Computed values

| Crystal | Symmetry | System | experiment | Functional | Result |
|---|---|---|---|---|---|
| trigonal Y₅N₄ | No. 164 | (011̄3) facet | - | DFT-LDA | γ_surf 1.22 J m-2 |
| triclinic BiTaO₄ | No. 2 | temperature: 300 | - | Boltzmann equation in the hybrid HSE06 | average lattice thermal conductivity at 300 K from the Boltzmann transport equation (HSE06) 1.94 W m⁻¹ K⁻¹; HSE06 Boltzmann-transport lattice thermal conductivity κl along the poorest-conducting direction at 300 K 1.73 W m⁻¹ K⁻¹; κL anisotropy (max/min) at 300 K from the HSE06 phonon BTE 1.28; mean relative phonon linewidth at 300 K (BTE, HSE06) 4.10 %; relative coherence contribution to the lattice thermal conductivity at 300 K (BTE, HSE06) 32.73 % |
| rhombohedral CdCN₂ | No. 166 | - | - | evGW0 | computed band gap 4.36 eV |
| tetragonal Nb₄CoP | No. 124 | - | volume = 15.58 Å³/atom (diffraction) | r2SCAN meta-GGA | cell volume per atom 15.6 Å^3/atom |